DFT results

compound & symmetry & functional & remark & result & measured \\
\hline
CuRh2O4 & I41/amd & r2SCAN & - & maximum local moment m_max 0.43 μ_B; magnetisation μ_0M 0.15 T; magnitude of the spin polarisation P at the Fermi energy 94 %; energy advantage of parallel spin alignment over the best alternative arrangement 12 meV per magnetic atom & ordered moment 0.56 μB (for Cu, reduced by quantum fluctuations, at 4 K, by neutron diffraction, on a powder) \\
Co4KO8 & I4/m & r2SCAN & the magnetic order is undecided & maximum local moment m_max 0.51 μ_B; magnetisation μ_0M 0.00 T; magnitude of the spin polarisation P at the Fermi energy 0.0 %; energy advantage of parallel spin alignment over the best alternative arrangement -1.8 meV per magnetic atom & - \\
Pt2Ti & I4/mmm & r2SCAN+D4 & the magnetic order is undecided & maximum local moment m_max 0.52 μ_B; magnetisation μ_0M 0.16 T; magnitude of the spin polarisation P at the Fermi energy 25 %; energy advantage of parallel spin alignment over the best alternative arrangement 0.0 meV per magnetic atom & - \\
potassium hexafluororhodate(IV) & P-3m1 & r2SCAN & - & maximum local moment m_max 0.59 μ_B; magnetisation μ_0M 0.00 T; energy advantage of parallel spin alignment over the best alternative arrangement -2 meV per magnetic atom & - \\
Ta2ScGdB6 & Pmn21 & r2SCAN & - & maximum local moment m_max 7.04 μ_B; magnetisation μ_0M 0.75 T; magnitude of the spin polarisation P at the Fermi energy 21 %; energy advantage of parallel spin alignment over the best alternative arrangement 5 meV per magnetic atom & - \\
Ca2Mn2AsBr5 & P-3m1 & r2SCAN+U+rVV10 & - & maximum local moment m_max 4.56 μ_B; magnetisation μ_0M 0.00 T & - \\
Hf8B3Te6 & R-3m & r2SCAN+rVV10 & the magnetic order is undecided & maximum local moment m_max 0.36 μ_B; magnetisation μ_0M 0.06 T; magnitude of the spin polarisation P at the Fermi energy 2 %; energy advantage of parallel spin alignment over the best alternative arrangement -0.1 meV per magnetic atom & - \\
OsFeF6 & P-1 & r2SCAN+U & - & maximum local moment m_max 3.48 μ_B; magnetisation μ_0M 0.00 T; energy advantage of parallel spin alignment over the best alternative arrangement -14 meV per magnetic atom & - \\